Computed values

| Crystal | Space group | Case | Theory | Remark | Result | experiment |
|---|---|---|---|---|---|---|
| orthorhombic SrMgSn2Se4 | Cmmm | biaxially strained by +1.5% in the (100) plane | PBEsol | - | R at 589 nm 51.33 %; RI at 589 nm 3.429; k at 589 nm 2.926; RI at 193 nm 1.462; k at 193 nm 1.985 | - |
| rhombohedral K2CdSnI6 | R3 | +2% equibiaxial strain in (0001), other strain components zero | LDA | - | calculated E_gap 1.23 eV | - |
| monoclinic Hf5Fe | C2/m | +1% [001] uniaxial strain | r2SCAN | - | calculated E_gap 0.00 eV | - |
| Sn4SO7 | R3 | - | PBEsol | - | formation energy per atom -1.37 eV/atom | - |
| trigonal Pb2VMo2Se10 | P-3m1 | - | rVV10 | - | V/N 23.7 Å^3/atom | - |
| hexagonal PuI3 | P63/m | - | r2SCAN | doubtful: it includes the strain energy of another functional's geometry | formation energy per atom -1.54 eV/atom | PuI3 (Cmcm): formation enthalpy -579.2 kJ/mol (298 K) |
| Ca3SiO | Pnma | - | HSE06 | - | V/N 20.9 Å^3/atom | volume 20.98 Å³/atom (diffraction) |
| Fe5Pt3 | I4/mmm | - | MACE-MPA-0 (machine-learned potential) | - | lowest Γ-point phonon frequency excluding acoustic modes (imaginary reported as negative) 83.14 cm-1 | - |
| tetragonal Mn2CoNi9 | P4/mmm | - | MEAM (force field) | - | V/N 11.2 Å^3/atom | - |
| monoclinic Cu2MgSnS3Se | Cc | using the Cu2CdSnS3Se cell parameters | PBEsol | - | mean density of states in a window of roughly ±0.4 eV centred on E_F 0.351 states/eV per atom | - |
| orthorhombic MgSc5Ni3Au3 | Imm2 | - | PBEsol | - | mean density of states in a window of roughly ±0.4 eV centred on E_F 0.642 states/eV per atom | - |
| Ti2Ag | Cmcm | - | optB86b-vdW | - | mean density of states in a window of roughly ±0.4 eV centred on E_F 1.374 states/eV per atom; spin polarisation in the vicinity of the Fermi level 1.51 %; largest local magnetic moment (spin contribution) 0.211 Bohr magnetons | - |
| CrMn3 | Pm-3m | - | r2SCAN | - | formation energy per atom 0.55 eV/atom | - |
| trigonal Pb2CdBr6 | P-31m | - | TASK | doubtful | m_e* 0.64 m0 | - |
| monoclinic Sn3Si3C4Ge2 | Cm | biaxially strained by -0.8% in the (001) plane | LDA | - | mean density of states in a window of roughly ±0.4 eV centred on E_F 0.130 states/eV per atom | - |
| rhombohedral Y2CoAgO6 | R-3 | - | r2SCAN | doubtful | magnetic moment 0.20 μB per atom | - |